Simulation summary

DFT (PBEsol) predicts that Cs4STe (No. 166) has a static relative permittivity of 7.1.
r2SCAN meta-GGA predicts that BeCd4Se3Te2 (Imm2) (remark: doubtful) has a static relative permittivity of 11.0.
r2SCAN meta-GGA gives SrAs2S4 (No. 1) a static relative permittivity of 18.6.
r2SCAN+D3(BJ)-ATM predicts that InNaCs2H6 (No. 225) (at 4.5 GPa) has a static relative permittivity of 8.1.
DFT (PBEsol) gives Ba2Se3 (No. 2) a static relative permittivity of 19.6.
Measurements on unstrained YVO4 (I41/amd) find a static permittivity of 9.9 (polycrystal, microwave dielectric measurement). DFT (PBEsol) gives zircon-type yttrium vanadate (-4.5% biaxial strain in the (001) plane) a static relative permittivity of 12.3.
DFT (PBEsol) predicts that AuAlS2 (C2/c) (remark: doubtful) has a static relative permittivity of 12.9.
r2SCAN meta-GGA predicts that MgSrPO4F (No. 15) (on the lattice of CaMgPO4F) has a static relative permittivity of 9.3.